First-principles data

formula & space group & case & lab value & method & remark & result \\
\hline
vacancy-ordered double perovskite Rb2PtCl6 & Fm-3m & - & volume = 26.82 Å³/atom (diffraction) & PET-OMat-S (machine-learned potential) & - & volume 29.8 Å³ per atom \\
AgCuHgI4 & P222 & +2.4% (100) biaxial strain & - & SevenNet-l3i5 (machine-learned potential) & without LO-TO splitting & top optical phonon 134 cm⁻¹ \\
antifluorite Na2O & - & +2.4% uniaxial strain parallel to [111] & unstrained Na2O (Fm-3m): static permittivity = 15 (at 450 MHz) & DFT (LDA) & - & static permittivity 6.8 \\
ScGaP2O8 & P-4 & +1% (001) biaxial strain & - & DFT-r2SCAN & - & mean electron mass 0.67 electron masses \\
Na2HgSiO4 & C2221 & - & - & DFT-PBEsol & doubtful: two programs disagree under PBEsol & hole mass (harmonic mean over directions) 3.369 m_e \\
Ti3Ta2NbC6 & P3m1 & - & - & SCAN & - & computed band gap 0.00 eV \\
NaVO2 & R-3m & - & - & MACE-MPA-0 (machine-learned potential) & not the ground state & volume 11.2 Å³ per atom \\
NaCuAs & P63/mmc & - & - & DFT-PBE & without LO-TO splitting & top optical phonon 253 cm⁻¹ \\
Rh2NiCu2 & Immm & - & - & WC & doubtful: it includes the strain energy of another functional's geometry & energy of formation 0.07 eV per atom \\
ZnTe & F-43m & +2% (111) biaxial strain, out-of-plane dimension fixed & - & PET-OMat-S+D3(BJ) (machine-learned potential) & - & energy relative to the unstrained cell 7.758 meV/atom; mean in-plane stress, positive in tension 2.133 GPa \\
W3MoO12 & I4mm & +1% biaxial strain in the (001) plane, other dimensions held & - & HSE06@PBE & - & computed band gap 1.97 eV \\
ordered SrZr0.5Ti0.5O3 & P4/mmm & - & - & DFT-r2SCAN & - & computed smallest direct gap 2.537 eV \\
ordered RbCl0.8I0.2 & P4/mmm & pressure: 0.5 GPa & - & MACE-MPA-0 (machine-learned potential) & without LO-TO splitting & top optical phonon 178 cm⁻¹ \\
ordered In0.5Ga0.5N & P63mc & pressure: 2 GPa & - & DFT-PBEsol & - & change in volume -1.232 % \\
ordered Si0.5Ge0.5 & Ama2 & +0.8% uniaxial strain parallel to [100] & - & Tersoff (force field) & - & energy relative to the unstrained cell 0.607 meV/atom; uniaxial stress, positive in tension 1.151 GPa \\
ScInO3 & R3c & +1.2% (0001) biaxial strain & - & DFT-PBEsol & - & strain normal to the (0001) plane -1.219 % \\